[DFT-LDA] InAl3PAs3 (space group P3m1): cell volume per atom = 23 Å3/atom
[MS0] ZnAl2SnN4 (space group I-4): cell volume per atom = 12 Å3/atom
[DFT (PBEsol)] BaBi2O4 (space group C2/m): cell volume per atom = 20 Å3/atom
[DFT-LDA] TlInSeBr6 (space group I-4): cell volume per atom = 28 Å3/atom
[DFT-LDA] YHSSe (space group P21/m): cell volume per atom = 19 Å3/atom
[r2SCAN+SOC] Sc2RuAg2 (space group I4/mmm): cell volume per atom = 18 Å3/atom
[PET-OMAD-S (machine-learned potential)] AgPN2 (space group I-42d): cell volume per atom = 11 Å3/atom
[DFT (PBEsol)] MgZr6Al (space group P4/mmm): cell volume per atom = 21 Å3/atom
[DFT-LDA] CaO2 (space group C2/c), uniaxial strain ε = +3% along [010]: cell volume per atom = 12 Å3/atom
[hybrid DFT (HSE06)] KNa2TlCl4 (space group P2/m): cell volume per atom = 28 Å3/atom
[PET-OMat-S (machine-learned potential)] Cd4SeTe3 (space group Pm): cell volume per atom = 35 Å3/atom
[DFT-LDA] Sc2InSbTe6 (space group Cm): cell volume per atom = 30 Å3/atom
[mBEEF] CaRu2SiP (space group I4mm): cell volume per atom = 16 Å3/atom
[AM05] NaAlS2 (space group R3m): cell volume per atom = 18 Å3/atom
[HISS] Ta5Mo (space group P-1): cell volume per atom = 18 Å3/atom
[DFT (PBEsol)] Li4Ge4AsP3 (space group R3m): cell volume per atom = 18 Å3/atom
[hybrid DFT (HSE06)] LuPO4 (space group P4/nbm): cell volume per atom = 10 Å3/atom; vs measured: LuPO4 (I41/amd): volume = 11.40 Å³/atom (diffraction)
[DFT (PBEsol)] ZnPbAsSb (space group Cc): cell volume per atom = 29 Å3/atom
[DFT (r2SCAN)] SrBi2HfO6 (space group R3), under 4 GPa pressure: cell volume per atom = 15 Å3/atom
[r2SCAN+SOC] PtAg3 (space group Pm-3m), uniaxial strain ε = +3% along [111]: cell volume per atom = 17 Å3/atom
[DFT (r2SCAN)] ScYN2 (space group Pmm2): cell volume per atom = 13 Å3/atom
[DFT (r2SCAN)] CaLa2GeN (space group P4/mmm): cell volume per atom = 24 Å3/atom
[r2SCAN-L] L10 FePt (space group P4/mmm), uniaxial strain ε = +2% along [100]: cell volume per atom = 14 Å3/atom; vs measured: unstrained FePt (P4/mmm): volume = 13.80 Å³/atom (diffraction)
[MACE-MPA-0 (machine-learned potential)] Sr3LaO4 (space group C2/m): cell volume per atom = 18 Å3/atom